First-principles data

When TaNi₃ [#59] is calculated with PBE, the unit-cell edge length a is 4.250 Å, the b lattice parameter is 5.115 Å, the c lattice constant is 4.553 Å, the ρ is 11.98 g cm⁻³, the mean nearest-neighbor separation is 2.536 Å and the minimum atomic pair distance r_min is 2.528 Å. In the lab, it shows a = 4.25, b = 5.114, c = 4.542 Å (diffraction, on the paper's own axes).

When MgO is calculated with PBE, the unit-cell edge length a is 4.247 Å, the ρ is 3.495 g cm⁻³, the mean nearest-neighbor separation is 2.123 Å and the average nearest-neighbor distance around Mg (CN = 6) is 2.123 Å. In experiments on MgO (Fm-3m), a = 4.213 Å (face-centred cubic) and the density is 3.6 g/cm³ (periclase, cubic).

When InGa₂N₃ [#36] is calculated with PBEsol, the unit-cell edge length a is 9.900 Å, the b lattice parameter is 5.711 Å, the c lattice constant is 5.334 Å, the ρ is 6.526 g cm⁻³, the mean nearest-neighbor separation is 1.982 Å and the minimum atomic pair distance r_min is 1.949 Å.

When C substituting for Ge (site 3 of 3) in Ge3Si13 [R3m] (1 in 6) is calculated with r2SCAN, the unit-cell edge length a is 7.653 Å, the c lattice constant is 18.72 Å, the average of the 4 shortest interatomic distances from the doping site is 2.063 Å and the lattice volume change on a per-atom basis is -3.779 %.

When TaWS₄ [#8] is calculated with PBE+D3(BJ), the unit-cell edge length a is 11.99 Å, the b lattice parameter is 3.233 Å, the c lattice constant is 5.613 Å, the ρ is 7.624 g cm⁻³, the mean nearest-neighbor separation is 2.422 Å and the lattice parameter β (conventional cell) is 99.07 °.

When the N_{C} defect (next to 3 Si and 1 Sn) in GeSi₃C₃Sn [#156] (8.33% N substitution) is calculated with r2SCAN, the unit-cell edge length a is 3.389 Å, the c lattice constant is 11.37 Å, the average of the 4 shortest interatomic distances from the doping site is 2.109 Å and the lattice volume change on a per-atom basis is 0.291 %.

We ran PBEsol on WMo [#65] and found that its unit-cell edge length a is 3.146 Å, its b lattice parameter is 4.459 Å, its c lattice constant is 4.433 Å, its ρ is 14.95 g cm⁻³, its mean nearest-neighbor separation is 2.718 Å and its minimum atomic pair distance r_min is 2.718 Å.

We ran PBE on the Te_{I} defect in AgI [#119] (+3% biaxial strain in the (001) plane, 1/16 doping) and found that its unit-cell edge length a is 4.827 Å, its c lattice constant is 6.260 Å, its average of the 4 shortest interatomic distances from the doping site is 2.714 Å and its lattice volume change on a per-atom basis is -0.847 %.

When I substituting for Te (site 2 of 2) in Zr2SSe2Te [P3m1] (1 in 8) is calculated with r2SCAN+D3(BJ), the unit-cell edge length a is 3.713 Å, the c lattice constant is 26.22 Å, the average of the 3 shortest interatomic distances from the doping site is 2.981 Å and the lattice volume change on a per-atom basis is -0.296 %.

When the Zn_{Si} defect (next to 2 Mo, 6 Si and 4 Ti) in TiMoSi₂ [#25] (1 in every 16 substituted) is calculated with LDA, the unit-cell edge length a is 3.106 Å, the b lattice parameter is 3.970 Å, the c lattice constant is 4.557 Å, the average of the 12 shortest interatomic distances from the doping site is 2.742 Å and the lattice volume change on a per-atom basis is -0.039 %.

When the Sc_{Ta} defect in CaTaFe₄ [#216] (1 in every 4 substituted) is calculated with PBEsol, the unit-cell edge length a is 6.902 Å, the average of the 16 shortest interatomic distances from the doping site is 2.922 Å and the lattice volume change on a per-atom basis is 0.677 %.

When the S_{P} defect in InAlPAs [#25] (biaxial ε_∥ = -1.5% on (001) ≡ {001}_tet, 25% S) is calculated with PBE, the unit-cell edge length a is 4.044 Å, the b lattice parameter is 4.072 Å, the c lattice constant is 5.994 Å, the average of the 4 shortest interatomic distances from the doping site is 2.555 Å and the lattice volume change on a per-atom basis is 1.063 %.

We ran PBEsol on the Sn_{Ga} defect in InGaZnO₄ [#160] (1 in every 4 substituted) and found that its unit-cell edge length a is 3.364 Å, its c lattice constant is 26.01 Å, its average of the 5 shortest interatomic distances from the doping site is 2.039 Å and its lattice volume change on a per-atom basis is 3.676 %.

We ran PBE on Co₂PtTiAl₄ [#38] and found that its unit-cell edge length a is 3.942 Å, its b lattice parameter is 6.790 Å, its c lattice constant is 8.155 Å, its ρ is 7.131 g cm⁻³, its mean nearest-neighbor separation is 2.528 Å and its average nearest-neighbor distance around Ti (CN = 14) is 2.815 Å.

We ran PBE on the Si_{Ge} defect in Ni₂Ge [#62] (12.5% Si substitution) and found that its unit-cell edge length a is 5.135 Å, its b lattice parameter is 3.830 Å, its c lattice constant is 7.249 Å, its average of the 10 shortest interatomic distances from the doping site is 2.448 Å and its lattice volume change on a per-atom basis is -1.034 %.

When Zn₄S₃Se [#8] is calculated with PBE, the unit-cell edge length a is 12.93 Å, the b lattice parameter is 3.897 Å, the c lattice constant is 6.750 Å, the ρ is 4.332 g cm⁻³, the mean nearest-neighbor separation is 2.367 Å and the lattice parameter β (conventional cell) is 100.0 °.